First-principles data

At the r2SCAN level, orthorhombic Lu2IrPd intermetallic in Amm2 shows a volume of 20.3 Å^3/atom. According to r2SCAN, hexagonal scandium beryllium silicide ScBeSi in P-6m2 has a volume of 15.1 Å^3/atom. At the r2SCAN level, rhombohedral titanium oxide Ti3O in R-3c shows a volume of 13.7 Å^3/atom. When Ti3O (P-31c) is measured, the volume is 13.72 Å³/atom (diffraction). At the r2SCAN+rVV10 level, trigonal lithium aluminum fluoride Li5Al6F4 in P-3m1 shows a volume of 11.7 Å^3/atom. According to r2SCAN, tetragonal TlScBr2F2 in P4/mmm has a volume of 24.8 Å^3/atom. According to r2SCAN+rVV10, hexagonal K2BaPb intermetallic in P6_3/mmc has a volume of 47.2 Å^3/atom. According to r2SCAN+rVV10, tetragonal lanthanum nickel nitride La2NiN2 in I4/mmm has a volume of 16.8 Å^3/atom. At the r2SCAN+rVV10 level, cubic KLiSiF6 in F-43m shows a volume of 12.0 Å^3/atom. According to r2SCAN, Rh3H8 in Pm-3m has a volume of 6.7 Å^3/atom. According to r2SCAN, orthorhombic CoPS (cobalt phosphosulphide) in Pmn2_1 has a volume of 13.4 Å^3/atom. According to r2SCAN+rVV10, monoclinic Cs3RhClF5 in C2/m has a volume of 22.5 Å^3/atom. At the r2SCAN level, hexagonal lanthanum platinum boride LaPt2B in P6_222 (spin polarisation off) shows a volume of 17.7 Å^3/atom. When LaPt2B (P6222) is measured, the volume is 17.38 Å³/atom (diffraction).